Computed values

When tetragonal Eu<sub>2</sub>Rb<sub>2</sub>Po<sub>2</sub>O [#139] is calculated with r²SCAN+rVV10, the mean atomic volume is 33.8 A^3/atom. When cubic VCsCl<sub>6</sub> [#216] is calculated with r2SCAN, the mean atomic volume is 33.0 A^3/atom. When rhombohedral TaLu<sub>2</sub>NaO<sub>6</sub> [#146] is calculated with r²SCAN+rVV10, the mean atomic volume is 12.7 A^3/atom. When Mn2WBr7 [P2] is calculated with r²SCAN+U+rVV10, the mean atomic volume is 32.4 A^3/atom. When orthorhombic CoHfSi [#62] is calculated with r2SCAN, the mean atomic volume is 14.3 A^3/atom. We ran r²SCAN+rVV10 on tetragonal Ni<sub>2</sub>CaSi<sub>2</sub> [#139] and found that its mean atomic volume is 15.0 A^3/atom. We ran r²SCAN0 on corundum (alumina) and found that its mean atomic volume is 8.3 A^3/atom. Experimentally, Al2O3 (R-3c) has a volume of 8.47 Å³/atom (diffraction). When BaThO3 [Pm-3m] is calculated with r2SCAN, the mean atomic volume is 19.1 A^3/atom. In the lab, it shows a volume of 17.98 Å³/atom (diffraction). We ran r2SCAN on tetragonal OsCrSr<sub>2</sub>O<sub>6</sub> [#87] and found that its mean atomic volume is 11.9 A^3/atom. We ran r²SCANh on NaAlS2 [Pna21] and found that its mean atomic volume is 22.8 A^3/atom. We ran PBE on orthorhombic OsMn [#62] and found that its mean atomic volume is 12.7 A^3/atom. We ran r2SCAN on LiCo3N [Pm-3m] and found that its mean atomic volume is 10.5 A^3/atom. We ran r²SCAN+rVV10 on HfZrO2S2 [P4mm] and found that its mean atomic volume is 13.5 A^3/atom. We ran r2SCAN on rhombohedral Lu<sub>2</sub>O<sub>3</sub> (lutetium oxide) [#148] and found that its mean atomic volume is 13.9 A^3/atom. Measurements on Lu2O3 (I213) find a volume of 14.02 Å³/atom (diffraction). When Cs3TaTe4 [Cmc21] is calculated with PBE, the mean atomic volume is 50.8 A^3/atom. When monoclinic CaSr<sub>2</sub>O<sub>3</sub> [#15] is calculated with r2SCAN, the mean atomic volume is 16.0 A^3/atom. When KSb [P21/c] is calculated with PBE, the mean atomic volume is 39.7 A^3/atom. In experiments on it, the volume is 37.95 Å³/atom (diffraction). We ran r²SCAN+rVV10 on tetragonal Ca<sub>4</sub>SbAsO [#129] and found that its mean atomic volume is 23.9 A^3/atom. When tetragonal BeNa<sub>3</sub>H<sub>5</sub> [#140] is calculated with r2SCAN, the mean atomic volume is 10.9 A^3/atom. When trigonal ReScRb<sub>2</sub>O<sub>6</sub> [#163] is calculated with r2SCAN, the mean atomic volume is 16.2 A^3/atom. When tetragonal Be<sub>2</sub>BaSiAs [#107] is calculated with PBE, the mean atomic volume is 19.5 A^3/atom. We ran r²SCAN+rVV10 on monoclinic Ti<sub>5</sub>K<sub>2</sub>O<sub>8</sub>N<sub>2</sub> [#12] and found that its mean atomic volume is 12.6 A^3/atom. We ran r²SCAN+U on tetragonal Ni<sub>2</sub>CdF<sub>6</sub> [#136] and found that its mean atomic volume is 12.4 A^3/atom. We ran PBE+D3 on AsF3 [Pnma] and found that its mean atomic volume is 17.2 A^3/atom. When LaNi2Si [R-3m] is calculated with PBE, the mean atomic volume is 17.6 A^3/atom. In the lab, it shows a volume of 17.63 Å³/atom (293 K, diffraction). We ran HSE06 on CaLa2HfO6 [R3] and found that its mean atomic volume is 14.9 A^3/atom. We ran r²SCAN+U on NiFeAlO4 [P4122] and found that its mean atomic volume is 9.9 A^3/atom. When orthorhombic Al<sub>8</sub>NiTi<sub>4</sub> [#65] is calculated with r2SCAN, the mean atomic volume is 15.6 A^3/atom. We ran r2SCAN on LiNi2NbO6 [R3] and found that its mean atomic volume is 9.8 A^3/atom. We ran r2SCAN on (PHClF)(PClF2) [P1] and found that its mean atomic volume is 22.3 A^3/atom. When AcRu2As2 [I4/mmm] is calculated with r2SCAN, the mean atomic volume is 20.2 A^3/atom. We ran HSE06 on LiF [P63/mmc] and found that its mean atomic volume is 8.1 A^3/atom. Experimentally, LiF (Fm-3m) has a volume of 8.17 Å³/atom (diffraction).